formula  space group  case  theory  remark  result  lab value
wurtzite CdSe  P63mc  at 4 GPa  HSE06@PBE  -  theoretical smallest direct gap 1.602 eV  CdSe (hexagonal, P63mc) at ambient pressure: band gap 1.74 eV
MgO  -  (111)-plane biaxial strain: -3.6%, cell clamped out of plane  HSE06  -  theoretical band gap 7.11 eV  unstrained MgO (rock-salt, Fm-3m): band gap 7.8 eV (approximate)
B1 AsY  -  -  r²SCAN  -  density of states within about 0.2 eV of the Fermi level 0.078 states/eV per atom; shear modulus (Hill average) 57.45 GPa; Young's modulus (Hill average) 139.6 GPa; elastic constant C11 190.3 GPa; elastic constant C12 27.39 GPa; elastic constant C44 45.33 GPa  -
Cl₂CsNa  P4/mmm, tetragonal  -  LDA  -  volume 32.1 Å³ per atom  -
AsGa  -  (111)-plane biaxial strain: -4.5%, cell clamped out of plane  PBE  -  theoretical band gap 0.60 eV  unstrained AsGa (zincblende, F-43m): band gap 1.42 eV (298 K)
cubic BAs  F-43m  +1.6% biaxial strain in the (111) plane  PET-OMat-S (machine-learned potential)  -  volume 14.4 Å³ per atom  unstrained BAs (F-43m): volume 13.63 Å³/atom (diffraction)
Pd₂Si₂Y  I4/mmm, tetragonal  -  r²SCAN  -  resistivity times mean free path, ρλ (along c) 7.588 10⁻¹⁶ Ω m²  -
HgMgS₂  P-4m2, tetragonal  -  PBEsol  doubtful  mean electronic relative permittivity 6.443; mean lattice thermal conductivity at 300 K 2.756 W/(m K); lattice thermal conductivity across the c axis at 300 K 3.296 W/(m K); lattice thermal conductivity along the c axis at 300 K 1.676 W/(m K); mean lattice thermal conductivity at 300 K with a single isotope of each element 2.789 W/(m K); long-wavelength refractive index (mean over directions) 2.538  -
wurtzite BP  -  -  HSE06  -  theoretical band gap 1.78 eV  BP (sphalerite): band gap 2.1 eV (298 K, approximate)
rock-salt CaS  Fm-3m, cubic  -  r²SCAN  -  theoretical band gap 2.83 eV  band gap 4.41 eV
F₆KMg₂Rb  Fm-3m, cubic  -  PBE  -  birefringence (extraordinary less ordinary index) 0.000  -
AlN₂Sc  P3m1, trigonal  -  PBEsol on HSE06 bands + SOC  -  electron mobility at 300 K (mean over directions) 70.67 cm²/(V s); electron mobility at 300 K (in the basal plane) 94.50 cm²/(V s); electron mobility at 300 K (along c) 23.01 cm²/(V s); electron mobility at 300 K (in the strained plane, on average) 94.50 cm²/(V s); electron mobility at 300 K (normal to the strained plane) 23.01 cm²/(V s)  -